Sr5Pt2Ag2Sb4Cl2 [R-3m] by r²SCAN => V/N 28 Å³/atom
nickel(II) nitrate [P3̄, No. 147] by r2SCAN+U+rVV10 => V/N 10 Å³/atom [experimental value: Ni(NO3)2 (Pa-3): volume = 10.85 Å³/atom (diffraction)]
Zr₂Ag₂Al [P3̄m1, No. 164] by r²SCAN => V/N 20 Å³/atom
Mg₄Ir₆PtAs₆ [Im3̄m, No. 229] by r²SCAN => V/N 16 Å³/atom
CsRh4GeSiAs [Pmmm] by PBEsol => V/N 20 Å³/atom
SrCa₃Mn₈O₁₆ [Pm, No. 6] by r2SCAN+U => V/N 11 Å³/atom
K₂Sc₁₂Ge₃PS₁₁ [P1, No. 1] by r²SCAN => V/N 21 Å³/atom
Ag3Ge5P6 [I-43m] by r²SCAN => V/N 20 Å³/atom [experimental value: volume = 19.64 Å³/atom (diffraction)]
Pd₃Cl₈ [R3̄m, No. 166] by r²SCAN => V/N 24 Å³/atom
Nb₂WRe₅N₁₂ [P321, No. 150] by r²SCAN => V/N 11 Å³/atom
BeBCN₃ [P6₃/m, No. 176] by HSE06 => V/N 11 Å³/atom
ThRh₂As [Pna2₁, No. 33] by r2SCAN+rVV10 => V/N 18 Å³/atom